Calculated properties

1. cubic AlLaO3, [110] axis strained uniaxially by +1.5%: r²SCAN+D3(BJ) hole effective mass (harmonic mean over directions) 0.916 mₑ, strain energy Es 2.741 meV per atom, uniaxial stress σ (positive in tension) 5.386 GPa
2. In2AsSb (P3m1), (0001) biaxial strain, ε∥ = +3%, ε⊥ = 0: DFT-PBE frequency of the lowest Γ-point optical mode (negative values denote imaginary frequencies) 33.76 cm^-1
3. WNb3Se2Te6 (P3m1): rVV10 D_calc 7.245 g/cm³, average nearest-neighbour interatomic distance 2.759 Å, cell parameter a 3.630 Å, cell length c 27.84 Å, ⟨d⟩ from the Nb site to its 6 NNs 2.798 Å
4. stannite-type ZnCu2GeS4: PET-OMat-S (machine-learned potential) formation energy per atom -0.46 eV/atom
5. InB3N4 (C2/m): rev-vdW-DF2 density of states within about 0.4 eV of the Fermi energy 0.140 states/eV per atom
6. TaNbC2 (P-6m2), -1.6% biaxial strain in the (0001) plane: r²SCAN+SOC cell volume per atom 11.2 Å³ per atom
7. c-BP, under biaxial strain of +3% in the (001) plane: GW (G₀W₀@PBE) calculated min. direct gap 3.852 eV; vs experiment: BP (F-43m): smallest direct gap 4.25 eV (film, photo- and electroreflectance)
8. Al2NiCo (P4/mmm), under biaxial strain of -1.2% in the (100) plane: PET-OMAD-S (machine-learned potential) (remark: without LO-TO splitting) highest Γ-point phonon frequency 379 cm^-1